Computed values

orthorhombic ordered NbAs0.5P0.5 in Imm2, -1.5% biaxial strain in the (001) plane
functional: GGA-PBE
calculated energy gap: 0.0 eV

rhombohedral B2 C1 S1 in R3m, at 1.5 GPa
functional: GGA-PBEsol
calculated energy gap: 0.8 eV

hexagonal Cd1 Pb1 S1 Se1 in P-6m2, at 6 GPa
functional: LDA
calculated energy gap: 0.0 eV

monoclinic Mg1 O6 Zn5 in Cm
functional: HSE06@PBE
calculated energy gap: 2.8 eV

orthorhombic KNO3 (potassium nitrate) in Pmmn, started as P21/m
functional: HSE06@PBE
calculated energy gap: 5.2 eV

orthorhombic Mo1 Si4 Ti2 Zr1 in Pmmm
functional: GGA-PBEsol
calculated energy gap: 0.0 eV

cubic strontium hafnate in Pm-3m, -1.6% uniaxial strain along [110]
functional: HSE06@PBE
calculated energy gap: 5.4 eV
experiment: unstrained SrHfO3 (cubic perovskite, Pm-3m): band gap = 6.1 eV

trigonal S1 Se1 Si1 in P3m1, on the lattice of GeSSe
functional: LDA
calculated energy gap: 0.5 eV

Pt (platinum), at 5 GPa
functional: rSCAN
calculated energy gap: 0.0 eV
experiment: Pt (Fm-3m) at ambient pressure: band gap = 0 eV (a metal, no gap)

orthorhombic HfSiO4 (hafnium orthosilicate) in Cmmm, -3% biaxial strain in the (001) plane, other dimensions held
functional: GW (G0W0 from PBE)
calculated energy gap: 4.0 eV
experiment: unstrained HfSiO4 (amorphous): band gap = 6.0 eV

InGaN2 in Pmn21
functional: GGA-PBEsol
calculated energy gap: 0.4 eV
experiment: In0.5Ga0.5N (alloy, wurtzite, P63mc): band gap = 1.75 eV (film, 295 K, optical absorption)

ZrTiN2 in P4/mmm, -2.4% biaxial strain in the (001) plane
functional: WC
calculated energy gap: 0.0 eV

tetragonal Ag1 As4 Cu1 La2 in P-4m2
functional: GGA-PBEsol
calculated energy gap: 0.0 eV

rhombohedral BaMnO3 (barium manganite) in R3m
functional: HSE
calculated energy gap: 3.3 eV

tetragonal Mo1 V1 Zn6 in P4/mmm, +2.4% biaxial strain in the (100) plane, other dimensions held
functional: vdW-DF
calculated energy gap: 0.0 eV

Rh2O3 in R-3c, +3% biaxial strain in the (0001) plane
functional: HSE
calculated energy gap: 2.2 eV
experiment: unstrained Rh2O3 (I, R-3c): band gap = 1.4 eV

cubic Cu1 Hg2 Zr1 in F-43m, +3% biaxial strain in the (001) plane
functional: GGA-PBE
calculated energy gap: 0.0 eV

monoclinic Ga4 Se7 Sn1 in Pc, -1% uniaxial strain along [001]
functional: vdW-DF-C09
calculated energy gap: 1.7 eV
experiment: unstrained Ga4 Se7 Sn1 (monoclinic, Pc): band gap = 2.55 eV (single crystal)

trigonal Cd4 Hg2 Se5 Te1 in P3m1, on the lattice of Hg2Zn4Se5Te
functional: HSE
calculated energy gap: 0.3 eV

LuSi2TaO8 in I-4, +1.2% biaxial strain in the (001) plane
functional: HSE06@PBE
calculated energy gap: 5.3 eV

tetragonal Co6 Fe6 Ni1 Pt1 in P4mm, at 4 GPa
functional: GGA-PBEsol
calculated energy gap: 0.0 eV

trigonal Ga5 In1 N6 in P-3m1
functional: HSE
calculated energy gap: 2.0 eV

β-silicon carbide, at 12 GPa
functional: HSE06@PBE
calculated energy gap: 2.3 eV
experiment: SiC (β (cubic, diamond-type), F-43m) at ambient pressure: band gap = 2.2 eV

HfSe3 (hafnium triselenide), two-dimensional crystal, on the lattice of HfTe3
functional: GGA-PBEsol
calculated energy gap: 0.7 eV